trigonal MgAl₂TiO₆ (P3̄m1), neutral Mg monovacancy (V_{Mg}), 40-atom supercell by DFT-PBEsol (remark: doubtful: the moment doesn't fit the electron count, so bands are partly filled on this k-mesh) -> M_tot per cell 2.103 Bohr magnetons, largest local magnetic moment (spin contribution) 0.287 Bohr magnetons
rhombohedral WPBr (R3m), 2D sheet, 2L by PBE+D3(BJ) -> cleaving energy 1.19 J/m2
monoclinic GeSi₂N₄ (0 1 0) surface (P2₁/m), 4.4 Å thin film by DFT-PBEsol -> electron affinity 5.31 eV
monoclinic ordered Na₀.₅Li₀.₅NbBr₆ (Pc), 2D sheet, 2L by HSE06@PBE (remark: doubtful) -> valence band maximum below the vacuum level 7.35 eV
PtSn, (101̄0)-oriented film, approximately 7 Å thick, with Pb on the outermost Sn sites by optB88-vdW -> average DOS within approximately ±0.2 eV of the Fermi level 0.843 states/eV per atom
monoclinic ordered NbAs₁.₅P₀.₅ (0 1 0) surface (Cm), 8.3 Å thin film by PET-OMAD-S (machine-learned potential) -> surface energy per unit area 1.71 J/m2
monoclinic NaO₃Cl (0 0 1) surface (P2₁/m), 6.2 Å thin film by revTPSS -> valence band maximum below the vacuum level 6.78 eV
Ru (0001) surface, 17.2 Å thin film by WC -> computed band-gap energy 0.00 eV [lab value: bulk Ru (P63/mmc): band gap 0 eV (a metal, no gap)]
trigonal TlGaSSe (P3m1), neutral S monovacancy (V_{S}) (next to 3 Tl), 32-atom supercell by PBE+D3(BJ) -> mean outward NN displacement Δr around the defect -0.151 Å, maximum atomic displacement in the host lattice 1.025 Å
BeCo (Pm-3m), (110) surface, 7.3 Å film by rSCAN -> average DOS within approximately ±0.2 eV of the Fermi level 0.752 states/eV per atom, degree of spin polarisation around E_F -57.73 %, largest local magnetic moment (spin contribution) 1.463 Bohr magnetons
cubic OsO₃ (Pm3̄m), substitutional N on the O site (N_{O}), 1 of 24 replaced by DFT (LDA) -> average DOS within approximately ±0.4 eV of the Fermi level 0.360 states/eV per atom
TiNiCuZn (P4mm) by PET-OMat-S (machine-learned potential) -> elastic tensor component C44 66.38 GPa, isotropic Poisson ratio (VRH) 0.364